First-principles data

HSE06 hybrid DFT run on Bi4O4ICl3 (P4mm, tetragonal) finished: calculated band gap = 2.4 eV; vs experimental value: Bi4O4ICl3 (alloy, P4/nmm): band gap = 2.24 eV (optical absorption edge)
r2SCAN+U shifted to the HSE06 gap run on InTi2(PO4)3 (R-3c, rhombohedral) finished: refractive index at long wavelengths = 1.97, electronic permittivity = 3.86, refractive index at 589 nm = 2.07, birefringence at long wavelengths = 0.100, birefringence at 589 nm = 0.162, Abbe number = 9.5
r2SCAN meta-GGA run on Ca6PdZn2 (Immm, orthorhombic) finished: resistivity times mean free path along worst axis = 30.1 ×10⁻¹⁶ Ω m², spin polarisation of current = -5 %
r2SCAN+rVV10 run on C18H26Cl2N2 (P-1) finished: quadrupole coupling size (Cl) = 7.20 MHz, highest NQR line (Cl) = 3.75 MHz